NaTl2F7 (No. 166) by r2SCAN meta-GGA -> ΔE_f -2.20 eV per atom
K3Ca4F12 (No. 204) by r2SCAN meta-GGA -> ΔE_f -3.54 eV per atom
NiRuCuSi (No. 216) by r2SCAN meta-GGA -> ΔE_f -0.29 eV per atom
AuCu3-type YSn3 (Pm-3m) by r2SCAN meta-GGA -> ΔE_f -0.40 eV per atom; vs expt.: formation enthalpy = -209.2 kJ/mol (calorimetry)
Zr2Ag (No. 129) by r2SCAN meta-GGA -> ΔE_f -0.03 eV per atom
Tl2CaP2O6 (No. 166) by r2SCAN meta-GGA -> ΔE_f -2.25 eV per atom
tetragonal Mn2B (I4/mcm) by r2SCAN meta-GGA -> ΔE_f -0.27 eV per atom; vs expt.: formation enthalpy = -91.6 kJ/mol (tetragonal, 298 K)
MgAu2Zn (P4/mmm) by r2SCAN meta-GGA -> ΔE_f -0.41 eV per atom
Pb2(C2O4)Br2 (No. 12) by r2SCAN+rVV10 -> ΔE_f -1.26 eV per atom
SrMgSi (No. 62) by r2SCAN meta-GGA -> ΔE_f -0.47 eV per atom
SrYNpO6 (No. 163) by r2SCAN meta-GGA -> ΔE_f -3.18 eV per atom
Mg6Ga5Al (No. 71) by r2SCAN meta-GGA -> ΔE_f -0.10 eV per atom
Zr5Mn4Cu (P4/mmm) by r2SCAN meta-GGA -> ΔE_f -0.04 eV per atom
CoNiP (F-43m) by r2SCAN meta-GGA -> ΔE_f -0.51 eV per atom
BaGa4 (No. 139) by r2SCAN meta-GGA -> ΔE_f -0.51 eV per atom
Co2AlB2 (No. 65) by r2SCAN meta-GGA -> ΔE_f -0.26 eV per atom
Ca2Ag7 (No. 63) by r2SCAN meta-GGA -> ΔE_f -0.22 eV per atom; vs expt.: formation enthalpy = -169.2 kJ/mol (Yb2Ag7 type, orthorhombic, solution calorimetry)
BaCuP2 (No. 10) by r2SCAN meta-GGA -> ΔE_f -0.69 eV per atom
Na4Tb3BiS8 (No. 166) by r2SCAN meta-GGA -> ΔE_f -1.83 eV per atom
RhAu2Bi8 (No. 12) by r2SCAN+rVV10 -> ΔE_f 0.04 eV per atom
La2Pd4Zn3Sn (No. 115) by r2SCAN meta-GGA -> ΔE_f -0.71 eV per atom
NaInSn2Br8 (No. 10) by r2SCAN+rVV10 -> ΔE_f -1.00 eV per atom
K2Na2Gd4Nb2O13 (C2/c) by r2SCAN meta-GGA -> ΔE_f -3.09 eV per atom
V4Fe3Ru2 (P-3m1) by r2SCAN meta-GGA -> ΔE_f -0.14 eV per atom